Computed values

crystal  symmetry  system  observed  method  remark  result
K2TaNbO6  P4/mmm  +4.5% uniaxial strain along [100], other dimensions held  -  DFT-LDA  -  lowest optical phonon at the zone centre (negative if imaginary) -328.8 cm⁻¹
CoFe2Ni  P4mm  -  -  DFT-LDA  -  net magnetic moment 1.82 μB per atom
ScIn2GaO6  R3  +3% biaxial strain in the (0001) plane  -  hybrid DFT (HSE06)  -  computed band gap 3.39 eV
cubic gallium arsenide  -  +2% biaxial strain in the (110) plane, other dimensions held  -  GFN1-xTB (tight binding)  -  energy relative to the unstrained cell 7.655 meV/atom; mean in-plane stress, positive in tension 2.431 GPa
AlSb  F-43m  -  Knoop hardness = 4 GPa, longitudinal speed of sound = 4.91 km/s, transverse speed of sound = 2.84 km/s, Debye temperature = 295.4 K (zincblende, from elastic constants, referred to 0 K)  PET-MAD-S 1.6 (machine-learned potential)  -  Vickers hardness (empirical estimate) 3.988 GPa; longitudinal speed of sound in a polycrystal 4.543 km/s; transverse speed of sound in a polycrystal 2.514 km/s; elastic Debye temperature 269.7 K
Ba2ZrPbO6  Fm-3m  -  -  DFT (r2SCAN)  -  mean electron effective mass 0.37 electron masses
Pb3Zr2HfO9  Pm  -  -  DFT (PBEsol)  -  mean distance from the Hf site to its 5 nearest neighbours 2.062 Å
TaAlN2  P-3m1  -  -  MACE-MPA-0 (machine-learned potential)  without LO-TO splitting  highest zone-center phonon frequency 652 cm⁻¹
zirconium nitride (ZrN)  Fm-3m  at 9 GPa  ZrN (Fm-3m) at ambient pressure: shear modulus = 160 GPa, C44 = 138 GPa (295 K, neutron scattering), Poisson's ratio = 0.25; ZrN (fcc, Fm-3m) at ambient pressure: Young's modulus = 510 GPa; ZrN (rock salt, Fm-3m) at ambient pressure: C11 = 471 GPa, C12 = 88 GPa  PET-OMAD-S (machine-learned potential)  -  shear modulus (Hill average) 147.2 GPa; Young's modulus (Hill average) 375.7 GPa; elastic constant C11 619.4 GPa; elastic constant C12 110.9 GPa; elastic constant C44 100.3 GPa; Poisson's ratio (Hill average) 0.277
ZrSiO4  P-6m2  -  ZrSiO4 (zircon, tetragonal, I41/amd): highest zone-centre phonon = 1008 cm⁻¹ (Raman spectroscopy)  DFT (PBEsol)  without LO-TO splitting  highest zone-center phonon frequency 1174 cm⁻¹
GeSi3O8  C2  -  -  HSE06@PBE  -  computed smallest direct gap 6.739 eV
defect chalcopyrite CdAl2Te4  -  +2% uniaxial strain along [100], other dimensions held  -  MACE-MPA-0 (machine-learned potential)  -  energy relative to the unstrained cell 1.720 meV/atom; uniaxial stress, positive in tension 0.790 GPa
Ba3ZrTi2O9  P4/mmm  -  -  DFT (PBE)  -  computed smallest direct gap 1.911 eV
HfIn3N4  Pm-3m  -  -  DFT (PBEsol)  without LO-TO splitting  highest zone-center phonon frequency 471 cm⁻¹
cubic boron arsenide  -  -  highest zone-centre phonon = 698 cm⁻¹ (zinc blende, single crystal, 294 K, Raman spectroscopy)  DFT (r2SCAN)  without LO-TO splitting  highest zone-center phonon frequency 697 cm⁻¹
CaMg2Bi2  P-3m1  -0.5% biaxial strain in the (0001) plane  -  DFT (PBE)  -  computed smallest direct gap 0.634 eV
HfNbN2  P-6m2  -  -  DFT (PBEsol)  without LO-TO splitting  highest zone-center phonon frequency 612 cm⁻¹
Na9Pb4  Cmcm  -  -  DFT (r2SCAN)  -  volume 29.2 Å³ per atom
SnPtS4  P2/m  +1% biaxial strain in the (100) plane  -  PBE+D3(BJ)  without LO-TO splitting  highest zone-center phonon frequency 328 cm⁻¹
Al3SbAs2  P3m1  -3% biaxial strain in the (0001) plane  -  DFT (PBE)  without LO-TO splitting  highest zone-center phonon frequency 373 cm⁻¹
Li5CoO4  Aea2  -  -  DFT (r2SCAN)  -  largest spin moment on one atom 2.930 μB
MgHfSi2O7  C2  +1.5% uniaxial strain along [010]  -  DFT (PBE)  -  volume 11.8 Å³ per atom
ZrSi5N8  Pm  on the lattice of GeSi5N8  -  DFT (PBE)  -  mean electron effective mass 1.08 electron masses
Mn3Sn  P63/mmc  -0.8% biaxial strain in the (0001) plane  -  PET-OMat-S (machine-learned potential)  -  volume 12.9 Å³ per atom
CuGeVO4  Cmcm  -  -  PBE+U  -  net magnetic moment 0.00 μB per atom
HfNiGeSi  Pmn21  -  -  LAK  -  computed band gap 0.00 eV
silica (SiO2)  P6222  +0.75% biaxial strain in the (10-10) plane  SiO2 (amorphous): electron mass = 0.5 m_e (film, tunnelling effective mass, thermally grown thin oxide, Fowler-Nordheim tunnelling)  DFT (PBEsol)  -  mean electron effective mass 0.52 electron masses
ScBiMn2O6  R3  -  -  DFT (PBEsol)  -  net magnetic moment 0.80 μB per atom
15R-silicon carbide  -  +1% biaxial strain in the (0001) plane, other dimensions held  unstrained SiC (15R, R3m): highest zone-centre phonon = 965 cm⁻¹ (Raman)  DFT (PBEsol)  without LO-TO splitting  highest zone-center phonon frequency 910 cm⁻¹
Sn3Pb3Si2  P3m1  +2% uniaxial strain along [1-100]  -  DFT (PBE)  -  mean transverse strain -0.522 %
Cd2ZnCl6  -  nanosheet, +1.2% biaxial strain in its plane  -  WC  -  ionization potential 8.03 eV
KEuPt2As2  P-3m1  -  -  PET-OMat-S (machine-learned potential)  -  formation energy -0.77 eV per atom